Simulation summary

NaNiAsO4 (R-3), Sn_As, 1 in every 6 substituted by BLYP → net spin moment of the cell 11 μB, largest spin moment on one atom 1.560 μB
AgBiOSe (P4/nmm) by HSE06 → calculated widest gap near the Fermi level 1.135 eV, calculated gap between filled and empty levels 1.135 eV; vs experiment: band gap 0.96 eV (powder, optical characterization)